Calculated properties

Calculations on neutral antisite Co on the Ge sublattice in Fe₁₂CoGe₃ (space group Pm3̄m) (32-atom host supercell, chemical potentials taken from the elemental phases) with PET-OMat-S (machine-learned potential) yield an E_f of 0.13 eV.

In the lab, SrTe (Fm-3m) shows an electron affinity of 2.4 eV (temperature dependence of conductivity and thermionic emission). With HSE06, we obtain for the (101̄0) facet of SrTe (space group P6₃/mmc) (11.9 Å thin film) an electron affinity χ of 3.02 eV.